{"formula": "BaFeZnF6", "sg": "#149", "xc": "M05-2X", "largest local magnetic moment (spin contribution) [μ_B]": 3.765}
{"formula": "Sc2InN3", "sg": "Pmmm", "xc": "DFT (r2SCAN)", "cell volume per atom [Å³ per atom]": 11.8}
{"formula": "B2 ZnMn", "sg": "#221", "xc": "PET-OMat-S (machine-learned potential)", "cell volume per atom [Å³ per atom]": 13.6, "experiment": "volume 14.47 Å³/atom (diffraction)"}
{"formula": "Mo2CuRh", "sg": "I4/mmm", "xc": "DFT (PBEsol)", "orientation-averaged ρλ product [10⁻¹⁶ Ω m²]": 6.692, "ρλ perpendicular to the c-axis [10⁻¹⁶ Ω m²]": 6.086, "out-of-plane (c-axis) ρλ product [10⁻¹⁶ Ω m²]": 8.355, "Poisson's ratio (Hill)": 0.378}
{"formula": "AgSn2", "sg": "Fm-3m", "case": "+1.6% biaxial strain in the (111) plane", "xc": "PBEsol+D3(BJ)", "cell volume per atom [Å³ per atom]": 23.7}
{"formula": "KAlSbH", "sg": "#160", "xc": "PBEsol+D4", "me* [m_0]": 0.38}
{"formula": "Ta3Rh5", "sg": "#65", "case": "(001)-plane biaxial strain: +0.8%", "xc": "BEEF-vdW", "calculated band gap [eV]": 0.00}
{"formula": "WCu2", "sg": "#191", "xc": "rSCAN", "cell volume per atom [Å³ per atom]": 12.9}
{"formula": "BaSrCa2Li", "sg": "P4/mmm", "case": "on the lattice of BaSrCa2Cu", "xc": "DFT (LDA)", "density of states within about 0.2 eV of the Fermi energy [states/eV per atom]": 1.481}
{"formula": "B2 NiMn", "case": "uniaxially strained by +0.8% along [110]", "xc": "MEAM (force field)", "remark": "without LO-TO splitting", "top zone-centre optical mode [1/cm]": 325}
{"formula": "VCuAl2", "sg": "#123", "xc": "hybrid DFT (HSE06)", "remark": "without LO-TO splitting", "top zone-centre optical mode [1/cm]": 385}
{"formula": "Ti3Cu2", "sg": "#139", "xc": "PET-OMAD-S (machine-learned potential)", "softest optical mode frequency at q = 0 (negative if unstable) [1/cm]": 148.4}
{"formula": "Ta2NbRe", "sg": "#225", "xc": "SevenNet-0 (machine-learned potential)", "formation enthalpy [eV per atom]": -0.23}
{"formula": "LaLuO3", "sg": "#31", "xc": "MVS", "me* [m_0]": 0.70}
{"formula": "RuPdSi2", "sg": "#225", "case": "at the lattice parameters of RuPdGa2", "xc": "HISS", "calculated band gap [eV]": 0.00}
{"formula": "YAgGa", "sg": "#187", "xc": "hybrid DFT (HSE06)", "density of states within about 0.4 eV of the Fermi energy [states/eV per atom]": 0.363}